Calculated properties

Crystal & Symmetry & System & Theory & Remark & Result & measured \\
\hline
SnSiC2 & P3m1 & - & HSE06@PBE & - & calculated bandgap energy 1.87 eV & - \\
MoW$_{2}$S$_{9}$ & Cmmm & - & DFT (PBEsol) & - & average volume per atom 27.3 A^3/atom & - \\
WHfO$_{4}$ & P2/c & - & DFT (PBEsol) & - & average volume per atom 11.6 A^3/atom & - \\
zinc sulfide (ZnS) & P6$_{3}$/mmc & using the NiS cell parameters & DFT (PBE) & - & frequency of the lowest Γ-point optical mode (negative values denote imaginary frequencies) 125.3 cm⁻¹ & - \\
Sc2H3Br3 & R32 & - & hybrid DFT (HSE06) & - & calculated minimum vertical band gap 3.206 eV & - \\
Al1 C1 Na3 Se1 & #46 & +1% isotropic strain within the (001) plane & DFT (PBEsol) & - & electron effective mass m* 0.17 mₑ & - \\
Zn$_{2}$SSe & P3m1 & - & DFT (PBE) & - & calculated bandgap energy 1.33 eV & - \\
monoclinic zirconia & P2$_{1}$/c & -1% isotropic strain within the (001) plane & DFT (PBEsol) & - & average volume per atom 11.5 A^3/atom & unstrained ZrO2 (P21/c): volume 11.72 Å³/atom (diffraction) \\
Fe$_{3}$Sb & Pm$\bar{3}$m & - & DFT (PBE) & - & total magnetic moment per atom 1.88 Bohr magnetons per atom & - \\
Sc$_{3}$GaN$_{4}$ & P4/mmm & - & DFT (PBE) & - & average volume per atom 11.1 A^3/atom & - \\
CsCl-type cesium bromide & - & - & DFT (PBE) & - & average volume per atom 42.2 A^3/atom & - \\
WMnB8 & P2/m & - & DFT (PBEsol) & - & ΔE$_{f}$ -0.21 eV atom⁻¹ & - \\
Zr$_{2}$TiGeO$_{8}$ & Cm & -3.6% isotropic strain within the (010) plane & SevenNet-0 (machine-learned potential) & - & strain energy 34.02 meV/atom; average in-plane stress (σ$_{xx}$ + σ$_{yy}$)/2 (tensile > 0) -11.76 GPa & - \\
B11 TiAg & - & [100] axis strained uniaxially by -1.5% & DFT (PBEsol) & - & frequency of the lowest Γ-point optical mode (negative values denote imaginary frequencies) 94.64 cm⁻¹ & - \\
NaMnF$_{4}$ & P2$_{1}$/c & +1% isotropic strain within the (001) plane & DFT (PBE) & - & distance from manganese to the furthest atom in its first coordination sphere 1.893 Å; perpendicular strain ε$_{⊥}$ along the (001) normal -0.775 % & - \\
GaAlP2 & R3m & +4.5% biaxial strain in the (0001) plane, other dimensions held & PW91 & - & strain energy 48.37 meV/atom; average in-plane stress (σ$_{xx}$ + σ$_{yy}$)/2 (tensile > 0) 7.424 GPa & - \\
rock-salt HfC & Fm-3m & - & DFT-LDA & without LO-TO splitting & highest phonon wavenumber at q = 0 (without LO–TO splitting) 457 cm⁻¹ & - \\
HfPbSi$_{4}$N$_{8}$ & Pm & - & DFT (PBEsol) & - & electron effective mass m* 0.50 mₑ & - \\
Mg$_{2}$SSe & Cm & - & DFT-LDA & - & hole effective mass (harmonic mean over directions) 0.602 mₑ & - \\
PZT 50/50 (Pb$_{2}$ZrTiO$_{6}$) & Pmm2 & - & hybrid DFT (HSE06) & - & calculated minimum vertical band gap 3.712 eV & - \\
GaAlWO6 & P-421m & -0.5% biaxial strain in the (001) plane & DFT (PBE) & - & strain energy 0.822 meV/atom; average in-plane stress (σ$_{xx}$ + σ$_{yy}$)/2 (tensile > 0) -1.935 GPa & - \\
SnO & - & sheet, +4% biaxial strain in its plane & SevenNet-0 (machine-learned potential) & - & strain energy 23.71 meV/atom; average in-plane stress σ$_{2D}$ (+ tensile, − compressive) 2.330 N/m & - \\
boron phosphide (BP) & P$\bar{6}$m2 & +1% isotropic strain within the (0001) plane & rev-vdW-DF2 & doubtful: the k-points may have missed a band edge, or a crossing of bands & hole effective mass (harmonic mean over directions) 0.382 mₑ & - \\
KAg$_{2}$Cl$_{3}$ & Immm & - & DFT-LDA & doubtful & hole effective mass (harmonic mean over directions) 0.795 mₑ & - \\